Computed values

| Formula | Space group | Theory | V/N [Å³ per atom] | experimental value |
|---|---|---|---|---|
| orthorhombic Cs9AuO (cesium gold oxide) | Cmmm | r²SCAN | 82.4 | - |
| Gd2CuO4 | I4/mmm | r2SCAN+U | 12.8 | volume 12.75 Å³/atom (diffraction) |
| monoclinic Ni5Al6O14 (nickel aluminum oxide) | P2/m | r²SCAN | 9.3 | - |
| orthorhombic PdSnSe (palladium tin selenide) | Pca21 | vdW-DF3-opt2 | 21.1 | - |
| Mg3HgPo4 | I-42m | r2SCAN+rVV10 | 36.8 | - |
| orthorhombic LuScAl2O6 (lutetium scandium aluminum oxide) | Pmn21 | r²SCAN | 9.6 | - |
| triclinic Be2(BO3)(OH)·H2O | P1 | r2SCAN+rVV10 | 8.1 | - |
| BeSe | P63mc | HSE06 | 17.1 | - |
| tetragonal VO2 (vanadium oxide) | I4/m | r2SCAN+U | 12.0 | VO2 (P21/c): volume 9.79 Å³/atom (diffraction) |
| rhombohedral BeFeSiO4 | R-3 | r2SCAN+U | 10.6 | - |
| tetragonal Cu2BeSiSe4 | I-42m | r²SCAN | 19.7 | - |
| Ti2Be3Si | R-3m | r²SCAN | 11.5 | - |